Computed values

When SrAgZnSi2 in #119 is calculated with GGA-PBEsol, the bulk modulus is 80 GPa. We ran HSE on BaMgZnGa2 in #119 and found that its volume is 24.2 Å³ per atom. We ran r²SCAN on Sr2CaPd3Si6 in #12 (remark: doubtful: it relaxed to a cell whose proportions differ from the given one's by over 8%) and found that its density of states within about 0.4 eV of the Fermi level is 0.258 states/eV per atom. When YLu3Ni4Sb4 in P-43m is calculated with SCAN+rVV10 (remark: doubtful: it includes the strain energy of another functional's geometry), the formation energy is -0.98 eV per atom. We ran MACE-MPA-0 (machine-learned potential) on La6LuScO2 in Fm-3m and found that its longitudinal speed of sound in a polycrystal is 3.757 km/s, its transverse speed of sound in a polycrystal is 2.115 km/s and its elastic Debye temperature is 233.0 K. When CoIn2Cu in P4/mmm is calculated with PBEsol+DMFT (remark: not the ground state), the largest lasting moment of a d shell in the paramagnet is 0.488 μB, the largest instantaneous moment of a d shell is 1.414 μB and the mass enhancement of the quasiparticles is 1.842. When Sr2CuZn in #160 (same cell size and shape as Sr2PtZn) is calculated with r²SCAN, the mean distance to the nearest neighbour is 2.904 Å and the mean distance from the Cu site to its 3 nearest neighbours is 2.549 Å. When CoSn2 in Fm-3m (+1% biaxial strain in the (001) plane) is calculated with HSE, the density of states within about 0.2 eV of the Fermi level is 0.420 states/eV per atom, the mean Fermi velocity is 7.808 10⁵ m/s, the energy relative to the unstrained cell is 2.244 meV/atom and the mean in-plane stress, positive in tension is 1.903 GPa. We ran HISS on VNb2 in I4/mmm and found that its lowest optical phonon at the zone centre (negative if imaginary) is 137.1 cm⁻¹. When K2ZnSiS4 in I-4 is calculated with r2SCAN+D3(BJ)-ATM, the electron effective mass is 0.37 electron masses. When V5Fe in #65 is calculated with HSE, the lowest optical phonon at the zone centre (negative if imaginary) is 217.8 cm⁻¹. When AgAuSn in #216 is calculated with r²SCAN, the volume is 22.3 Å³ per atom. We ran MS2 on Al2TeSe4 in I4/m and found that its electron effective mass is 0.73 electron masses. When SrHfO3 (strontium hafnium oxide) in #63 is calculated with r²SCAN (remark: without LO-TO splitting), the highest zone-center phonon is 742 cm⁻¹. When MnCo in #221 (under biaxial strain of +2.4% in the (110) plane) is calculated with MACE-MPA-0 (machine-learned potential) (remark: without LO-TO splitting), the highest zone-center phonon is 217 cm⁻¹. When LiBC4N4 in P-43m is calculated with B3LYP, the volume is 16.8 Å³ per atom. We ran DFT-LDA on BaPdSi3 in #107 and found that its formation energy is -0.61 eV per atom. When Hf3Te2 in #139 is calculated with r2SCAN+D3(BJ), the density of states within about 0.4 eV of the Fermi level is 0.477 states/eV per atom. We ran DFT-LDA on Au4Se4Br3Cl in #1 (remark: doubtful: it includes the strain energy of another functional's geometry) and found that its energy of mixing from AuSeCl and AuSeBr in the P-1 structure is 0.934 meV/atom. When YRhTe in F-43m is calculated with PET-MAD-S 1.6 (machine-learned potential), the bulk modulus is 104 GPa. When zinc-blende ZnSe in F-43m is calculated with RPA@r2SCAN, the formation energy is -0.90 eV per atom. Measurements on ZnSe (F-43m) find a formation enthalpy of -163 kJ/mol (298 K). We ran SevenNet-l3i5 (machine-learned potential) on TiCu2 in Fd-3m and found that its formation energy is -0.06 eV per atom. When Sr4Sb3AsH4 in Cm is calculated with SevenNet-0+D3(BJ) (machine-learned potential) (remark: doubtful: it relaxed to a cell whose proportions differ from the given one's by over 8%), the highest zone-centre vibration of the computed cell is 2188 cm⁻¹. We ran GGA-PBEsol on TaCo2Al in #225 ((001)-plane biaxial strain: -2.25%, cell clamped out of plane) and found that its density of states within about 0.2 eV of the Fermi level is 0.544 states/eV per atom, its mean Fermi velocity is 2.695 10⁵ m/s, its spin polarisation near the Fermi level is 6.38 %, its largest spin moment on one atom is 0.921 μB, its energy relative to the unstrained cell is 20.98 meV/atom and its mean in-plane stress, positive in tension is -11.89 GPa. In the lab, unstrained TaCo2Al (Fm-3m) shows an ordered moment of 0.75 μB (for Co). When Ge8SnSi in #8 is calculated with GFN1-xTB (tight binding), the volume is 24.7 Å³ per atom. We ran OFR2 on ZrVB4 in #191 and found that its density of states within about 0.2 eV of the Fermi level is 0.318 states/eV per atom. We ran HSE on ScZrV2Sb2 in I4mm and found that its density of states within about 0.2 eV of the Fermi level is 0.419 states/eV per atom, its shear modulus (Hill average) is 62.51 GPa, its Young's modulus (Hill average) is 161.4 GPa, its elastic constant C11 is 174.0 GPa, its elastic constant C12 is 101.5 GPa and its elastic constant C13 is 97.83 GPa. When K2TlInO4 in P2/m is calculated with r2SCAN+D3(BJ)-ATM, the electron effective mass is 0.33 electron masses. We ran HSE on AcLaTl2Se3S in #6 and found that its mean distance from Se to its 6 nearest neighbours is 3.215 Å and its mean distance from S to its 6 nearest neighbours is 3.232 Å. We ran GGA-PBEsol on Sn2Ta3SbO12 in P1 and found that its formation energy is -2.28 eV per atom. We ran PBEsol+SOC on VRuPtAu in Pmmm (-3% biaxial strain in the (100) plane) and found that its magnetic moment is 0.12 μB per atom. We ran HSE on MgCrO2 in #123 (remark: not the ground state; doubtful: it relaxed to a cell whose proportions differ from the given one's by over 8%; without LO-TO splitting) and found that its highest zone-center phonon is 569 cm⁻¹.